cubic BTO, uniaxially strained by -3.6% along [111]
functional: revPBE
volume: 13.0 Å^3/atom
experiment: unstrained BaTiO3 (Pm-3m): volume = 12.86 Å³/atom (diffraction)

ScTeCl, sheet, on the lattice of GaTeCl
functional: r²SCAN
electron affinity: 5.20 eV

cubic SrTiO3 (Pm-3m), at 4.5 GPa
functional: GGA-PBE
me*: 0.55 m₀
experiment: SrTiO3 (Pm-3m): electron mass = 1.5 mₑ (a cyclotron mass, at a low temperature, by quantum oscillations, on electron-doped single crystals)

Mg2SSe (R3m)
functional: PBE+D3(BJ)
shear modulus (VRH average): 15.95 GPa
Hill-averaged Young's modulus: 43.34 GPa
C11: 77.84 GPa
C12: 38.83 GPa
C13: 36.57 GPa

PbSi₅Ge₆ (P3m1, no. 156), uniaxially strained by +2% along [0001]
functional: GGA-PBE
volume: 23.9 Å^3/atom

SrMn2As2 (P-3m1), -2% biaxial strain in the (0001) plane
functional: GGA-PBEsol
remark: not the ground state
strain perpendicular to the (0001) plane: 1.495 %

platinum nickel silicide PtNi₇Si₈ (Cm, no. 8), uniaxially strained by +1.5% along [010]
functional: GFN1-xTB (tight binding)
remark: doubtful: it relaxed to a cell whose proportions differ from the given one's by over 8%
volume: 14.3 Å^3/atom

hafnium tungsten cobalt silicide HfWCoSi₂ (I4̄m2, no. 119), +1.5% biaxial strain parallel to (001)
functional: GGA-PBEsol
net magnetization: 0.15 μB/atom

tantalum germanide TaGe (F4̄3m, no. 216)
functional: r²SCAN
DOS near EF (about ±0.2 eV): 0.704 states/eV per atom
avg. Fermi velocity vF: 4.243 10⁵ m/s

Hf-Ir-Co compound Hf₄Ir₇Co (C2/m, no. 12)
functional: GGA-PBEsol
volume: 15.9 Å^3/atom

Mg (Fm-3m)
functional: GGA-PBE
C44: 24.14 GPa
Poisson's ratio νH in the Hill approximation: 0.313
vL (polycrystal): 5.662 km s⁻¹
transverse acoustic velocity vT in polycrystalline form: 2.954 km s⁻¹
Debye temperature ΘD from the average sound velocity: 346.1 K
experiment: Mg (P63/mmc): Poisson's ratio = 0.291, longitudinal speed of sound = 5.77 km/s (ultrasonic), transverse speed of sound = 3.06 km/s, Debye temperature = 318 K (moderate-temperature value)

Al3V3N8 (R-3m), -3% biaxial strain in the (0001) plane
functional: GGA-PBE
calculated direct gap Eg,dir: 0.309 eV

ordered In₀.₅Al₀.₅O (I4mm, no. 107), pressurized to 8 GPa
functional: HSE
calculated bandgap energy: 3.51 eV

ordered Pd₂Ge₀.₅Sn₀.₅ (P6̄m2, no. 187)
functional: DFT-LDA
DOS near EF (about ±0.2 eV): 0.480 states/eV per atom

SnMgSe2 (R-3m)
functional: PET-OMat-S (machine-learned potential)
volume: 24.6 Å^3/atom

W₂HfS₃Se₃, 2D sheet, ε_biax = +1.5% in plane
functional: HSE06@PBE
electron affinity: 5.14 eV